DFT results

compound; space group; case; measured; theory; remark; formation enthalpy [eV per atom]
Mg2SiO4 (magnesium orthosilicate); I4/mmm; -; Mg2SiO4 (forsterite, Pnma): formation enthalpy -520.4 kcal/mol (298 K); SevenNet-l3i5 (machine-learned potential); -; -2.43
Pt1 Si2 Ti1; P4/mmm; -; -; PBE; -; -0.57
KZn2Ga2; P4/nmm; -; -; SevenNet-l3i5 (machine-learned potential); -; -0.08
Ag1 In1 O6 Si2; I-42m; -; -; MACE-MPA-0 (machine-learned potential); -; -1.79
CdZn3Se4; Amm2; -; -; PBE+D4; -; -0.59
GeSiO4; C2; -; -; vdW-DF; -; -2.25
Co1 Li6 Mn1 N4; I222; -; -; WC; doubtful; -0.68
Cr1 Mn1 S1 Te1; P3m1; -; -; LAK; doubtful: it includes the strain energy of another functional's geometry; -0.39
Al2 Co8 Nb1 Ti1; P3m1; -; -; PET-OMat-S (machine-learned potential); -; -0.28
Ge3 Sn1; P-4m2; -; -; PBEsol; -; 0.04
Cu1 Mg5 O6; Cmmm; -; -; BLYP; doubtful: it includes the strain energy of another functional's geometry; -2.53
As4 Ca1 Co3 Dy1; I4/mmm; -; -; PBE; -; -0.66
TiMoCN; R3m; -; -; PBE; -; -0.75
Mn3 O6 W1; R3; -; -; LAK; doubtful: it includes the strain energy of another functional's geometry; -2.25
ZrHf3O8; C222; -; -; PBE; doubtful: it includes the strain energy of another functional's geometry; -3.55
Cd2 Pb8 S5 Te5; Cm; -; -; revPBE; doubtful: it includes the strain energy of another functional's geometry; -0.42
TlAlPAs; R3m; -; -; PET-OMat-S (machine-learned potential); -; -0.13
BaPd2As2; P4/mmm; -; -; MS2; doubtful: it includes the strain energy of another functional's geometry; -0.81
Fe1 Li3 Mn4 O8; P-1; -; -; PBE+U; -; -2.05
SnW3O8; R-3; -; -; TPSS; doubtful: it includes the strain energy of another functional's geometry; -1.64
LaSc3N4; Cmmm; Imma order with 42% unlike pairs; -; PBE; -; -1.55
Sr2Ta2Ir4Ga; C2/m; -; -; optB88-vdW; -; -0.50
Al2 Bi1 La1 O6; P4/nbm; -; -; PBEsol+D3(BJ); doubtful: it includes the strain energy of another functional's geometry; -2.84
Al2 O6 Sr1 Zr1; I-42m; -; -; LAK; doubtful: it includes the strain energy of another functional's geometry; -3.33
Nb5 Pt3 Si8; Pm; -; -; LAK; doubtful: it includes the strain energy of another functional's geometry; -0.41
Mo1 N2 Zr1; P3m1; -; -; PBEsol; -; -1.03
As2 B1 Ga1; R3m; -; -; SevenNet-0 (machine-learned potential); -; 0.00
Co1 Mn1 Sb6; C2/m; -; -; PET-OMat-S (machine-learned potential); -; -0.08
S1 Se2 Te1 Ti2; P-3m1; -; -; PBEsol; doubtful: it includes the strain energy of another functional's geometry; -0.99
TiSi3O8; P-6m2; P-6m2 order with 30% unlike pairs; -; MACE-MPA-0+D3(BJ) (machine-learned potential); -; -2.95
KTiOTe; Pmm2; -; -; PBE; -; -1.37
cubic barium titanate; Pm-3m; started as Pmmm; BaTiO3 (P4mm): formation enthalpy -1660 kJ/mol (298 K, Barin's thermochemical tables); PBEsol; -; -3.22